DFT results

Calculations on monoclinic CuF$_2$ with GGA-PBE yield a spin moment of Cu of 0.63 μB. When it is measured, the ordered moment is 0.75 μB (for Cu, at 1.9 K, by neutron diffraction, on a powder).

Calculations on CuAs$_2$O$_4$ [No. 135] with r²SCAN+rVV10 yield a spin moment of Cu of 0.70 μB.

With r²SCAN+rVV10, we obtain for CuHg(SeO$_3$)$_2$ [No. 14] a spin moment of Cu of 0.68 μB.

Calculations on Ba$_2$YCu$_4$O$_8$ (Y124) with r²SCAN+U yield a spin moment of Cu of 0.58 μB.

Calculations on T′-Nd$_2$CuO$_4$ with r²SCAN (remark: 4f moments left out) yield a spin moment of Cu of 0.48 μB. As measured, Nd2CuO4 (I4/mmm) has an ordered moment of 0.46 μB (for Cu, at a low temperature, by neutron scattering).

Calculations on triclinic CuWO$_4$ with r²SCAN yield a spin moment of Cu of 0.68 μB. Experimentally, it has an ordered moment of 0.67 μB (triclinic cuproscheelite, for Cu).

With HSEsol, we obtain for green phase BaHo$_2$CuO$_5$ (remark: 4f moments left out) a spin moment of Cu of 0.70 μB.

With LAK, we obtain for Rb$_2$CuCl$_4$ [No. 64] a spin moment of Cu of 0.63 μB.